DFT results

formula, space group, method, remark, result, experimental value
orthorhombic ScCoIn2, Cmcm, r2SCAN meta-GGA, -, formation energy -0.26 eV/atom, -
monoclinic TiO2, C2/c, "the learned potential PET-MAD, at its own relaxed structure and not DFT's", -, volume from machine-learning force field relaxation without DFT refinement 10.91 Å³/atom; MLIP formation energy of the MLIP-relaxed structure -3.270 eV/atom; ML-predicted energy above hull at the ML-relaxed geometry 70 meV per atom, -
BaVF7, P312, r2SCAN+U, -, computed minimum direct energy gap 2.05 eV, -
orthorhombic GdF3, Pnma, r2SCAN meta-GGA, the magnetic order is undecided, magnetic moment 1.75 μB/atom, "saturation moment per atom 1.75 μB (powder, 2 K, VSM magnetometry)"